DFT results

When Sn3Zr3C4Ge2 (space group P3m1) is calculated with rev-vdW-DF2, the density is 5.837 g/cm³, the mean distance to the nearest neighbour is 2.267 Å, the lattice constant a is 3.676 Å, the lattice constant c is 20.02 Å and the mean distance from the Zr site to its first shell of neighbours is 2.209 Å.

We ran DFT (PBEsol) on Mn3Cd2O8 (space group C2/m) and found that its density is 5.930 g/cm³, its mean distance to the nearest neighbour is 1.926 Å, its lattice constant a is 10.78 Å, its lattice constant b is 5.787 Å, its lattice constant c is 4.917 Å and its β of the conventional cell is 109.0 °. When it is measured, a = 10.8, b = 5.8, c = 4.93 Å (powder X-ray diffraction, on the paper's own axes).

We ran DFT (PBEsol) on Bi3Pt2As (space group P2_1) and found that its density is 12.92 g/cm³, its mean distance to the nearest neighbour is 2.652 Å, its lattice constant a is 6.550 Å, its lattice constant b is 6.544 Å, its lattice constant c is 6.559 Å and its β of the conventional cell is 92.85 °.

We ran DFT (PBEsol) on PbSi2CGe2 (space group P3m1) (remark: doubtful: the cells may differ in a second way, such as a distortion that only some of them made, so their differences needn't come from the stated change) and found that its density is 6.412 g/cm³, its mean distance to the nearest neighbour is 2.292 Å, its lattice constant a is 3.202 Å, its lattice constant c is 12.27 Å and its mean distance from the Pb site to its 4 nearest neighbours is 3.167 Å.

We ran DFT (r2SCAN) on In4BSc3N8 (space group P3m1) and found that its density is 5.262 g/cm³, its mean distance to the nearest neighbour is 2.021 Å, its lattice constant a is 3.460 Å, its lattice constant c is 21.83 Å and its mean distance from the B site to its 4 nearest neighbours is 1.907 Å.

When VNa4SiF12 (space group R-3m) is calculated with DFT (PBEsol), the density is 2.974 g/cm³, the mean distance to the nearest neighbour is 1.973 Å, the lattice constant a is 5.393 Å, the lattice constant c is 26.53 Å and the mean distance from the V site to its 6 nearest neighbours is 1.842 Å.

When AuMg (space group R-3m) is calculated with DFT (PBEsol), the density is 9.934 g/cm³, the mean distance to the nearest neighbour is 2.789 Å, the lattice constant a is 3.195 Å, the lattice constant c is 12.55 Å and the mean distance from the Au site to its 12 nearest neighbours is 2.992 Å.

We ran DFT (PBEsol) on Hf3Si3N8 (space group Pm) and found that its density is 6.626 g/cm³, its mean distance to the nearest neighbour is 1.820 Å, its lattice constant a is 7.843 Å, its lattice constant b is 3.149 Å, its lattice constant c is 8.252 Å and its β of the conventional cell is 115.9 °.